First-principles data

* MoSn$_{3}$Se$_{8}$ [P-3m1]: PET-OMat-S (machine-learned potential) (remark: doubtful: it includes the strain energy of another functional's geometry) formation energy per atom -0.29 eV per atom
* In$_{2}$O$_{3}$ [P-42$_{1}$c]: DFT-PBEsol formation energy per atom -1.47 eV per atom [expt.: In2O3 (bixbyite, Ia-3): formation enthalpy -926 kJ/mol]
* Ta$_{3}$AlC$_{2}$ [P6$_{3}$/mmc], +2% biaxial strain in the (0001) plane: DFT-PBE lattice parameter a 3.163 Å, c 18.99 Å, D$_{calc}$ 11.99 g/cm³, avg. NN distance r$_{NN}$ 2.322 Å, shortest bond length from Ta to its first coordination sphere 2.206 Å, longest Ta–X distance (X = first-shell neighbor) 2.244 Å [expt.: unstrained Ta3AlC2 (P63/mmc): a = 3.09, c = 19.16 Å, density 12.2 g/cm³ (theoretical density from lattice parameters)]
* GaSe, nanosheet, +1% biaxial strain in its plane: DFT (LDA) EA 4.07 eV
* ordered In$_{0.75}$Al$_{0.25}$P [Cm], -1.6% uniaxial strain along [001]: DFT-r2SCAN strain-induced change in total energy 1.998 meV per atom, uniaxial stress (tension positive) -1.618 GPa
* ZrWTe$_{8}$ [P422], +1.6% uniaxial strain along [110]: DFT-PBEsol mean lateral strain ε$_{lat}$ -0.325 %
* BaMg$_{2}$Bi$_{2}$ [P-3m1]: GW (G0W0 from PBE) calculated lowest direct bandgap 1.059 eV
* ZrHf$_{2}$S$_{4}$Se$_{2}$ [P3m1], +0.5% biaxial strain in the (0001) plane: r2SCAN+rVV10 directional harmonic mean hole mass ⟨1/m$_{h}$*⟩⁻¹ 0.338 mₑ
* L12 Ag$_{3}$In, +1.5% biaxial strain in the (110) plane, other dimensions held: SevenNet-l3i5 (machine-learned potential) strain-induced change in total energy 4.047 meV per atom, average in-plane stress (tensile positive) 2.162 GPa
* Fe$_{3}$RhN [Pm-3m], -0.8% biaxial strain in the (111) plane: DFT (LDA) lattice parameter a 3.701 Å, D$_{calc}$ 9.316 g/cm³, avg. NN distance r$_{NN}$ 2.001 Å, shortest bond length from Rh to its first coordination sphere 2.604 Å, longest Rh–X distance (X = first-shell neighbor) 2.630 Å, ε$_{⊥}$ (normal to the (111) plane) 0.654 %
* B2 CoFe, -3% uniaxial strain along [110]: MEAM (force field) minimum optical phonon frequency ω$_{min}$ at the Γ point (imaginary modes negative) 274.7 cm-1
* Ag$_{2}$H [P-3m1]: DFT (LDA) electronic DOS in a window of about ±0.2 eV centered on the Fermi energy 0.137 states/eV per atom
* Sr3PBi [Pm-3m]: CHGNet 0.3.0 (machine-learned potential) arithmetic mean of the Voigt and Reuss shear moduli 8.03 GPa, modulus of elasticity (Hill average) 21.98 GPa, elastic stiffness coefficient c$_{11}$ 60.80 GPa, elastic stiffness coefficient c$_{12}$ 11.35 GPa, elastic stiffness coefficient c$_{44}$ 2.88 GPa, Poisson's ratio (Voigt–Reuss–Hill average) 0.368
* Sr$_{2}$HfPbO$_{6}$ [P4/mmm]: SevenNet-0 (machine-learned potential) formation energy per atom -2.52 eV per atom
* cubic perovskite SrSnO$_{3}$, -1% uniaxial strain along [001]: DFT-PBE minimum optical phonon frequency ω$_{min}$ at the Γ point (imaginary modes negative) 54.39 cm-1, ε$_{∞}$ (isotropic average) 4.384, static refractive index n(0) averaged over directions 2.094
* RuSi$_{2}$ [Fm-3m], on the lattice of CoSi2: DFT (LDA) DOS(E$_{F}$) 0.703 states/eV per atom
* Hf4Zr3Sn [Pmm2]: DFT-PBEsol longest Hf–X distance (X = first-shell neighbor) 3.192 Å
* PtAu$_{3}$ [Pm-3m], on the lattice of Ru3Pt: PET-OMAD-S (machine-learned potential) bulk modulus B$_{0}$ 486 GPa
* Ni2GeSi [Pmn21]: PET-OMat-S (machine-learned potential) volume per atom 12.9 Å³/atom
* Mg7La [P4/mmm], +2% biaxial strain in the (001) plane: PBE+D4 volume per atom 25.6 Å³/atom
* ZrTiSe4, sheet: HSE03 (remark: doubtful: the step to a band edge, which was taken from another method's bands, may not hold here) E$_{vac}$ − E$_{VBM}$ 5.43 eV
* WMoS4 [Pm], +2.25% biaxial strain in the (001) plane, other dimensions held: DFT (LDA) calculated E$_{g}$ 0.61 eV [expt.: unstrained WMoS4 (alloy, P63/mmc): band gap 1.4 eV (photoluminescence at ambient conditions)]
* SnSc$_{2}$Te$_{4}$ [I-4m2], at 4 GPa: PET-MAD-S 1.6 (machine-learned potential) volume per atom 28.9 Å³/atom
* AuAg$_{9}$InSn [P4mm], -2% uniaxial strain along [001]: DFT-r2SCAN lattice parameter a 4.251 Å, c 12.04 Å, D$_{calc}$ 10.70 g/cm³, avg. NN distance r$_{NN}$ 2.905 Å, shortest bond length from Sn to its first coordination sphere 2.944 Å, longest Sn–X distance (X = first-shell neighbor) 3.006 Å